Calculated properties

Calculations on ZnO [#216] (at 1.5 GPa) with rigid-ion Morse (force field) yield a volume of 11.5 Å³/atom. Experiment gives ZnO (P63mc) at ambient pressure a volume of 11.80 Å³/atom (diffraction). Calculations on AlCuAu2 [#119] with DFT-LDA yield a volume of 14.6 Å³/atom. Calculations on Hf2Pd [I4/mmm] with r²SCAN yield a volume of 19.3 Å³/atom. Experimentally, it has a volume of 19.48 Å³/atom (diffraction). With PET-OMAD-S (machine-learned potential), we obtain for CuAl [#123] a volume of 13.0 Å³/atom. Measurements on CuAl (C2/m) find a volume of 14.03 Å³/atom (diffraction). With TPSS, we obtain for AgAl3 [Pm-3m] a volume of 16.6 Å³/atom. Calculations on zinc-blende ZnS [F-43m] (+3% biaxial strain in the (001) plane) with r²SCAN yield a volume of 20.0 Å³/atom. When unstrained ZnS (F-43m) is measured, the volume is 19.09 Å³/atom (diffraction). Calculations on PbFCl-type BaFI with PBE+D3(BJ) yield a volume of 29.3 Å³/atom. When it is measured, the volume is 28.74 Å³/atom (diffraction). With DFT-LDA, we obtain for AgInTe2 [I-42d] a volume of 31.6 Å³/atom. Experimentally, it has a volume of 33.02 Å³/atom (diffraction).